Computed values

* Pt3Ag2 [R-3m], (10-11) surface, 9.6 Å film: MVS work function 4.71 eV
* PbCO<sub>2</sub>Cl(1 1 0) slab [No. 12], 16.6 Å thick film: BLYP ionization potential 6.37 eV
* MgTe [F-43m]: GW (G0W0@r2SCAN) calculated widest gap near the Fermi level 3.885 eV, calculated gap between filled and empty levels 3.885 eV [experiment: band gap = 3.67 eV (2 K)]
* ordered GaP<sub>0.75</sub>As<sub>0.25</sub> [No. 6]: HSE12 calculated widest gap near the Fermi level 1.513 eV, calculated gap between filled and empty levels 1.513 eV [experiment: GaP0.75As0.25 (alloy, F-43m): band gap = 2.12 eV (300 K, indirect, single-crystal epitaxial film, optical measurement)]
* ordered Ta<sub>0.5</sub>Nb<sub>0.5</sub>Mo(1 1 0) slab [No. 123], 9.0 Å thick film: DFT (LDA) density of states within about 0.2 eV of the Fermi level 0.936 states/eV per atom
* ScOBr [Pmmn], sheet, 2 layers: rVV10 ionization potential 7.29 eV
* ThOsSi<sub>3</sub>(1 0 0) slab [No. 107], 12.6 Å thick film: MS-PBEl work function 4.07 eV
* AmCl<sub>3</sub>(10-10) slab [No. 176], 12.7 Å thick film: DFT (PBEsol) net moment 1.50 μB per atom
* Fe<sub>5</sub>Pt<sub>4</sub>Pd [No. 10], Cr<sub>Fe</sub> center (next to 4 Fe, 2 Pd and 6 Pt), on 1 of 20 sublattice sites: DFT (r2SCAN) substitution energy 0.40 eV
* La<sub>5</sub>Ga<sub>2</sub>Sn [No. 140], neutral La<sub>Ga</sub> center, 32-site supercell, all Δμ = 0 relative to the elemental phases: SevenNet-0 (machine-learned potential) defect formation energy 1.73 eV
* Ti5Cr3N8 [P4mm], C substituting for N (site 7 of 8), 12.5% C: DFT (r2SCAN) density of states within about 0.4 eV of the Fermi level 0.411 states/eV per atom, spin polarisation near the Fermi level 13.89 %, net spin moment of the cell 7.141 μB, largest spin moment on one atom 2.427 μB
* alpha-Mg<sub>2</sub>C<sub>3</sub>, Br<sub>Mg</sub> center, on 1 of 16 sublattice sites: DD-RSH-CAM (remark: doubtful) calculated widest gap near the Fermi level 1.265 eV